Simulation summary

When S-site Se (SeS) (site 3 of 4) in TaNb2ReS8 (Imm2) (1 of 16 replaced) is calculated with BEEF-vdW (remark: doubtful: the cells may differ in a second way, such as a distortion that only some of them made, so their differences needn't come from the stated change), the density of states within about 0.4 eV of the Fermi level is 0.389 states/eV per atom.
When a neutral vacant Sr site (VSr) (site 1 of 7) in ordered Ba0.0625Sr0.9375 (P4/mmm) (supercell size: 32 atoms, chemical potential limit: Sr-rich) is calculated with MACE-MPA-0 (machine-learned potential), the formation energy is 0.93 eV.
We ran PET-OMAD-S (machine-learned potential) on Zr2CuAg3Si4 (C222) and found that its formation energy is -0.32 eV/atom.
We ran DFT-LDA on rhombohedral Sb (R-3m) and found that its volume is 29.8 Å³/atom. As measured, it has a volume of 30.21 Å³/atom (299 K, diffraction).
When a neutral Sb vacancy in SrCa8Sb6 (R-3) (30-atom cell) is calculated with HSE06 hybrid DFT, the computed widest gap near the Fermi level is 0.587 eV, the computed gap between filled and empty levels is 0.190 eV, the net spin moment of the cell is 1 μB and the largest spin moment on one atom is 0.107 μB.
When neutral As on the C site (AsC) (next to 6 Zr) in ZrNbCAs (P-3m1) (32-atom supercell, referenced to the pure elements) is calculated with r2SCAN+D3(BJ)-ATM, the formation energy is 1.68 eV.
When a (110) film of MoNi2Zn (approximately 7 Å thick) is calculated with r2SCAN meta-GGA, the density of states within about 0.2 eV of the Fermi level is 0.659 states/eV per atom.
We ran DFT (PBEsol) on Pd substituting for Mo in beta-MoB2 (R-3m) (12.5% Pd) and found that its density of states within about 0.4 eV of the Fermi level is 0.364 states/eV per atom.